DFT results

SrMgZn₂Ga₂ (P-3m1, #164) by r2SCAN meta-GGA → density of states within about 0.2 eV of the Fermi energy 0.342 states/eV per atom, direction-averaged Drude plasma frequency 4.938 eV, ωp (basal plane) 5.095 eV, unscreened plasma frequency along c 4.607 eV, orientation-averaged ρλ product 16.47 10⁻¹⁶ Ω m², basal-plane ρλ 15.46 10⁻¹⁶ Ω m²
KAu (potassium auride) (Fm-3m, #225) by r2SCAN meta-GGA (remark: without LO-TO splitting) → maximum zone-center phonon frequency (no LO-TO splitting) 101 cm^-1
anti-ThCr2Si2-type La₂BiO₂, +1.12% shear strain between [001] and [100] by r2SCAN meta-GGA → density of states within about 0.2 eV of the Fermi energy 0.154 states/eV per atom, strain energy per atom 0.214 meV atom⁻¹, shearing stress (τ) 0.258 GPa
AlInAsBi (Pmm2, #25) by DFT-LDA → isotropic shear modulus μ (Hill approximation) 23.76 GPa, VRH-averaged elastic modulus E 61.86 GPa, Poisson's ratio from the Hill-averaged bulk and shear moduli 0.302, longitudinal sound velocity vl (polycrystalline) 3.721 km/s, transverse elastic wave velocity in the polycrystal 1.982 km/s, θD from the mean sound velocity 214.0 K
MgZnO₂ (I4₁/amd, #141), -0.75% biaxial strain in the (001) plane by G0W0+BSE → refractive index at 589 nm including excitonic effects 1.938
MoVTe4 (P-6m2), -4.5% uniaxial strain along [1-100] by r2SCAN+rVV10 → maximum local spin moment 1.217 Bohr magnetons, strain energy per atom 17.33 meV atom⁻¹, uniaxial stress σ (positive in tension) -4.735 GPa
CaAgBi (P6₃mc, #186) by HSE06 hybrid DFT → computed smallest direct gap 0.209 eV
InAl2PAs2 (Immm) by PBEsol+SOC → computed bandgap 0.00 eV
HfSn₂Se₆ (R-3, #148) by HSE06+D3(BJ) → cell volume per atom 24.7 Å³ per atom
EuNiGe3 (I4mm) by HSE06 hybrid DFT → net magnetization 1.39 Bohr magnetons per atom [experiment: saturation moment per atom 1.4 μB (BaNiSn3-type tetragonal, single crystal, in a saturating field, 1.8 K, single-crystal magnetisation)]
NbVN2 (Pmm2), 1 + 1 superlattice by r2SCAN meta-GGA → density of states within about 0.4 eV of the Fermi energy 0.156 states/eV per atom
Al5P3BiSb (R3m) by DFT (PBEsol) → cell volume per atom 24.0 Å³ per atom